Computed values

With DFT-LDA, we obtain for a neutral Mg vacancy in MgSn2O4 (Imma) (28-atom cell) a calculated largest gap near E_F of 0.729 eV and a calculated ε(lowest unoccupied) − ε(highest occupied) of 0.000 eV.
Calculations on B1 LiCl with LDA (VWN) yield a calculated largest gap near E_F of 6.044 eV and a calculated ε(lowest unoccupied) − ε(highest occupied) of 6.044 eV. As measured, LiCl (Fm-3m) has a band gap of 9.4 eV.